compound; space group; system; functional; remark; result; measured
Ir2InB; Cmcm; -1% uniaxial strain along [010]; r2SCAN; -; "lattice parameter along the a axis 2.936 Å; b 12.98 Å; c 5.782 Å; calculated density 15.38 g/cc; average nearest-neighbor distance 2.359 Å; minimum first-shell coordination distance d_min of In 2.858 Å"; -
TiMnTe4; C2/m; -1.6% biaxial strain in the (100) plane; r2SCAN+rVV10; -; "lattice parameter along the a axis 14.61 Å; b 3.792 Å; c 6.503 Å; calculated density 6.296 g/cc; average nearest-neighbor distance 2.729 Å; minimum first-shell coordination distance d_min of Mn 2.717 Å"; -
Au8Zn2Al; C2/m; -1% biaxial strain in the (100) plane; r2SCAN; -; "lattice parameter along the a axis 14.81 Å; b 4.087 Å; c 6.358 Å; calculated density 15.66 g/cc; average nearest-neighbor distance 2.667 Å; minimum first-shell coordination distance d_min of Al 2.654 Å"; -
Nb4O5; P42/nmc; -; r2SCAN; -; "lattice parameter along the a axis 6.661 Å; c 4.810 Å; calculated density 7.028 g/cc; average nearest-neighbor distance 2.095 Å; minimum first-shell coordination distance d_min of O 2.081 Å; longest center-to-vertex distance in the O coordination polyhedron 2.203 Å"; a = 6.651, c = 4.814 Å (diffraction)
Al5Cu2NiCoRu; Amm2; -; PBEsol; -; "lattice parameter along the a axis 2.975 Å; b 4.073 Å; c 20.42 Å; calculated density 6.453 g/cc; average nearest-neighbor distance 2.502 Å; minimum first-shell coordination distance d_min of Co 2.445 Å"; -
Al3InN4; Pm; biaxially strained by +2% in the (001) plane; PBEsol; -; "lattice parameter along the a axis 5.298 Å; b 3.263 Å; c 5.514 Å; calculated density 4.386 g/cc; average nearest-neighbor distance 1.929 Å; minimum first-shell coordination distance d_min of Al 1.853 Å"; -
RuLa2LiO6; P21/c; biaxially strained by -2.4% in the (001) plane; r2SCAN; -; "lattice parameter along the a axis 5.412 Å; b 5.512 Å; c 9.636 Å; calculated density 6.714 g/cc; average nearest-neighbor distance 2.042 Å; minimum first-shell coordination distance d_min of La 2.390 Å"; RuLa2LiO6 (P21/c): a = 5.553, b = 5.601 Å (295 K, powder X-ray diffraction, on the paper's own axes)
TiZr6Bi; R-3; -; r2SCAN; -; "lattice parameter along the a axis 7.996 Å; c 9.799 Å; calculated density 7.383 g/cc; average nearest-neighbor distance 2.832 Å"; -
VW3O8; Immm; -; r2SCAN; -; "lattice parameter along the a axis 5.542 Å; b 6.853 Å; c 6.862 Å; calculated density 9.308 g/cc; average nearest-neighbor distance 1.958 Å"; -
C15 Ni2Sc; -; -; r2SCAN; -; "lattice parameter along the a axis 6.848 Å; calculated density 6.715 g/cc; average nearest-neighbor distance 2.560 Å"; a = 6.906 Å (diffraction)
NbGaO4; C2/m; -; r2SCAN; -; "lattice parameter along the a axis 12.51 Å; b 3.796 Å; c 6.631 Å; calculated density 5.022 g/cc; average nearest-neighbor distance 1.885 Å; β angle of the conventional unit cell 107.9 °"; a = 12.66, b = 3.792, c = 6.615 Å (diffraction, on the paper's own axes)
Au3CuRb4O8; Cm; at a pressure of 1 GPa; HSE06; -; "lattice parameter along the a axis 9.230 Å; b 11.72 Å; c 6.539 Å; calculated density 5.644 g/cc; average nearest-neighbor distance 2.138 Å; minimum first-shell coordination distance d_min of Rb 2.769 Å"; -
Ru5Co4; I4/mmm; ε_[110] = +1%, uniaxial; r2SCAN; -; "lattice parameter along the a axis 7.739 Å; c 3.651 Å; calculated density 11.26 g/cc; average nearest-neighbor distance 2.544 Å; minimum first-shell coordination distance d_min of Co 2.537 Å; longest center-to-vertex distance in the Co coordination polyhedron 2.601 Å"; -
MnMgTeO6; P312; at a pressure of 6 GPa; PBEsol; not the ground state; "lattice parameter along the a axis 4.929 Å; c 4.410 Å; calculated density 5.420 g/cc; average nearest-neighbor distance 1.910 Å; minimum first-shell coordination distance d_min of Mg 2.099 Å; longest center-to-vertex distance in the Mg coordination polyhedron 2.099 Å"; -
hexagonal GaInO3; -; -; HSE06; -; "lattice parameter along the a axis 3.321 Å; c 12.06 Å; calculated density 6.705 g/cc; average nearest-neighbor distance 1.990 Å; minimum first-shell coordination distance d_min of O 1.917 Å; longest center-to-vertex distance in the O coordination polyhedron 2.187 Å"; a = 3.31, c = 12.039 Å (diffraction)
PtAgB; P-3m1; ε_[11-20] = -2%, uniaxial; r2SCAN; -; "lattice parameter along the a axis 2.979 Å; c 21.38 Å; calculated density 12.90 g/cc; average nearest-neighbor distance 2.226 Å; minimum first-shell coordination distance d_min of Pt 2.149 Å; longest center-to-vertex distance in the Pt coordination polyhedron 2.206 Å"; -
Fr2AsOF5; I4mm; at 3 GPa; HSE06; -; "lattice parameter along the a axis 6.164 Å; c 9.348 Å; calculated density 5.908 g/cc; average nearest-neighbor distance 2.060 Å; minimum first-shell coordination distance d_min of As 1.649 Å; longest center-to-vertex distance in the As coordination polyhedron 1.802 Å"; -
Al8Fe4Ti; I4/mmm; at a pressure of 5 GPa; r2SCAN; doubtful; "lattice parameter along the a axis 8.433 Å; c 4.882 Å; calculated density 4.659 g/cc; average nearest-neighbor distance 2.505 Å; average nearest-neighbor distance at the 20-coordinate Ti site 3.070 Å"; -
Al2Mg3Co6Si; Immm; at a pressure of 4.5 GPa; r2SCAN; -; "lattice parameter along the a axis 4.020 Å; b 5.688 Å; c 12.05 Å; calculated density 6.130 g/cc; average nearest-neighbor distance 2.428 Å; minimum first-shell coordination distance d_min of Mg 2.441 Å"; -
CuWBa2O6; I4/mmm; biaxially strained by +1% in the (001) plane; r2SCAN; -; "lattice parameter along the a axis 5.611 Å; c 8.645 Å; calculated density 7.540 g/cc; average nearest-neighbor distance 2.119 Å; minimum first-shell coordination distance d_min of Cu 2.022 Å; longest center-to-vertex distance in the Cu coordination polyhedron 2.022 Å"; -
Al8NbTi3; Cm; ε_[010] = +1%, uniaxial; r2SCAN; -; "lattice parameter along the a axis 7.797 Å; b 8.049 Å; c 6.367 Å; calculated density 3.950 g/cc; average nearest-neighbor distance 2.713 Å; minimum first-shell coordination distance d_min of Ti 2.702 Å"; -
IrAgCuBr6; R3; biaxially strained by +2.4% in the (0001) plane; r2SCAN+D3(BJ); -; "lattice parameter along the a axis 6.776 Å; c 17.46 Å; calculated density 6.050 g/cc; average nearest-neighbor distance 2.549 Å; minimum first-shell coordination distance d_min of Cu 2.642 Å; longest center-to-vertex distance in the Cu coordination polyhedron 2.676 Å"; -
hexagonal CrSi2; -; -; r2SCAN; -; "lattice parameter along the a axis 4.366 Å; c 6.316 Å; calculated density 5.167 g/cc; average nearest-neighbor distance 2.453 Å; minimum first-shell coordination distance d_min of Cr 2.455 Å; longest center-to-vertex distance in the Cr coordination polyhedron 2.525 Å"; a = 4.42, c = 6.35 Å (C40), density 4910 kg/m³, or 4.91 g/cm³ (C40)
Zn8AlGa; C2/m; -1.5% biaxial strain in the (001) plane; r2SCAN; -; "lattice parameter along the a axis 21.93 Å; b 2.811 Å; c 4.768 Å; calculated density 7.018 g/cc; average nearest-neighbor distance 2.669 Å; minimum first-shell coordination distance d_min of Zn 2.644 Å"; -